DFT results

Q: What does GGA-PBE give for orthorhombic GeIr₃PdSi in Pmma (at a pressure of 12 GPa)?
A: The distance from germanium to the furthest atom in its first coordination sphere is 2.760 Å and the volume strain εV is -4.703 %.

Measurements on unstrained TiCu (P4/nmm) find a volume of 14.22 Å³/atom (diffraction).
Q: What does GGA-PBEsol give for gamma-TiCu in P4/nmm (-1% biaxial strain in the (100) plane)?
A: The atomic volume is 13.8 A^3/atom.

Q: What does PET-OMAD-S+D3(BJ) (machine-learned potential) give for rhombohedral GaN₂Sc in R-3m?
A: The compression modulus is 224 GPa.

Experiment gives BaTiSe3 (P31c) a band gap of 0.2 eV (lowest absorption edge in polarised infrared transmission).
Q: What does r²SCAN give for orthorhombic BaTiSe₃ (barium titanium selenide) in Amm2 (remark: doubtful: the gap is so narrow that the bands may be crossed or inverted)?
A: The calculated smallest direct gap is 1.004 eV.

Task: estimate the GGA-PBEsol result for chalcopyrite CGSe in I-42d (at a pressure of 4 GPa).
Answer: frequency of the lowest Γ-point optical mode (negative values denote imaginary frequencies) 56.60 cm^-1

Task: estimate the GGA-PBEsol result for monoclinic O₄SiSn in Pc ((001) in-plane biaxial strain of +1.5%).
Answer: average electron effective mass 0.59 m_0

Measurements on unstrained YSi2 (phase not stated) find a band gap of 0 eV (metallic, no gap).
Task: estimate the LDA+SOC result for hexagonal yttrium disilicide (lattice fixed to that of YGa₂).
Answer: calculated energy gap 0.00 eV

Q: What does GGA-PBEsol give for orthorhombic FeGe₂LaPd in F222 ((001) in-plane biaxial strain of -1.6%)?
A: The net magnetic moment μ is 0.00 Bohr magnetons per atom.

Task: estimate the r²SCAN result for Li2BiNbO6 in P4/m.
Answer: atomic volume 12.0 A^3/atom

Q: What does PBE+U give for orthorhombic Cl₂Gd₂IN in Pbcn?
A: The lattice constant a is 12.34 Å, the b-axis lattice constant is 8.991 Å and the unit cell dimension c is 6.111 Å.

Q: What does GGA-PBE give for hexagonal Ge₄HoSi₂V₆ in P6/mmm?
A: The formation energy is -0.45 eV/atom.

Task: estimate the PET-OMat-S (machine-learned potential) result for tetragonal GaInN₂ in P4/mmm (lattice fixed to that of ScInN₂).
Answer: isotropic shear modulus μ (Hill approximation) 87.38 GPa, modulus of elasticity (Hill average) 214.3 GPa, elastic stiffness constant C11 293.8 GPa, elastic stiffness constant C12 8.12 GPa, elastic stiffness constant C13 98.65 GPa and elastic stiffness constant C33 177.2 GPa

Q: What does GGA-PBEsol give for tetragonal Se₄TiZr in I-4m2 ([100] axis strained uniaxially by +3%) (remark: doubtful)?
A: The average DOS within approximately ±0.2 eV of the Fermi level is 0.223 states/eV per atom.

Task: estimate the GGA-PBE result for orthorhombic O₅VW in Pmn2₁.
Answer: atomic volume 13.2 A^3/atom

Task: estimate the PET-OMat-S (machine-learned potential) result for monoclinic MoO₉ReW in P2/m.
Answer: compression modulus 165 GPa

Measurements on Fe0.3333Co0.3333Ni0.3333 (alloy, Fm-3m) find a saturation moment per atom of 1.7 μB (5 K, SQUID magnetometry).
Q: What does GGA-PBEsol give for trigonal CoFeNi in P3m1?
A: The net magnetic moment μ is 1.57 Bohr magnetons per atom.

Q: What does GGA-PBE give for cubic Be₅Pt in F-43m?
A: The isotropic shear modulus μ (Hill approximation) is 161.3 GPa, the modulus of elasticity (Hill average) is 367.2 GPa, the elastic stiffness constant C11 is 397.4 GPa, the elastic stiffness constant C12 is 54.95 GPa, the elastic stiffness constant C44 is 155.0 GPa and the Voigt-Reuss-Hill Poisson ratio ν_VRH is 0.138.

Task: estimate the LAK result for tetragonal AlGaMn₂Sn₂ in P4mm (ferromagnetic (001) planes stacked antiferromagnetically) (remark: doubtful: it includes the strain energy of another functional's geometry).
Answer: total energy relative to the ferromagnetically initialized calculation -48.19 meV per Mn atom

Task: estimate the rev-vdW-DF2 result for hexagonal MoSSe in P-6m2 (+3% strain along [11-20], no Poisson relaxation).
Answer: average electron effective mass 0.62 m_0

Q: What does GGA-PBE give for cubic Fe₇Sn₆Tb₄ in Im-3m?
A: The formation energy is -0.17 eV/atom.

In the lab, Si0.5Ge0.5 (diamond-type random alloy, Fd-3m) shows a highest zone-centre phonon of 490 cm⁻¹ (film, 300 K, Raman scattering).
Q: What does DFT-LDA give for orthorhombic GeSi in Ama2 ([001], [010] shear strain component = +1.5%) (remark: without LO-TO splitting)?
A: The ω_max(Γ) is 482 cm^-1.

Experimentally, BaZrO3 (Pm-3m) has a highest zone-centre phonon of 516 cm⁻¹ (cubic perovskite, single crystal, infrared reflectivity with Kramers-Kronig analysis).
Task: estimate the SevenNet-l3i5 (machine-learned potential) result for cubic perovskite barium zirconium oxide (remark: without LO-TO splitting).
Answer: ω_max(Γ) 472 cm^-1

Task: estimate the r²SCAN result for tetragonal Ga₂LaLuO₆ in I-42m.
Answer: average electron effective mass 0.84 m_0

Q: What does DFT-LDA give for a sheet of InSe (indium(II) selenide) (+2% equibiaxial in-plane strain)?
A: The average electron effective mass is 0.16 m_0.

Task: estimate the optB88-vdW result for tetragonal Ni₃PdPt₂Si₆ in P4mm.
Answer: formation energy -0.38 eV/atom

Task: estimate the optB88-vdW result for trigonal CoNi₂Si₃Zr₃ in P3m1 ((0001) in-plane biaxial strain of -3%).
Answer: average DOS within approximately ±0.2 eV of the Fermi level 0.499 states/eV per atom

Q: What does PBE+U give for hexagonal AgCuNi₂O₄ in P6₃/mmc?
A: The net magnetic moment μ is 0.25 Bohr magnetons per atom.

Task: estimate the GGA-PBEsol result for trigonal CrNiSe₂ in P-3m1.
Answer: net magnetic moment μ 0.57 Bohr magnetons per atom

Task: estimate the MACE-MPA-0 (machine-learned potential) result for tetragonal N₅Nb₄Ta in I4/mmm.
Answer: atomic volume 11.1 A^3/atom

Task: estimate the GGA-PBEsol result for monoclinic PbSe₄W in P2/m.
Answer: average DOS within approximately ±0.2 eV of the Fermi level 0.346 states/eV per atom

Q: What does MS2 give for InGa3P4 in R3m (+3% biaxial strain in the (0001) plane, other dimensions held)?
A: The calculated energy gap is 1.23 eV.

Q: What does PET-OMat-S (machine-learned potential) give for orthorhombic CuHfNaSe₃ in Pnma ([001] axis strained uniaxially by +2.4%)?
A: The E(ε) − E(0) is 3.032 meV/atom and the longitudinal stress in uniaxial tension (+) or compression (−) is 1.795 GPa.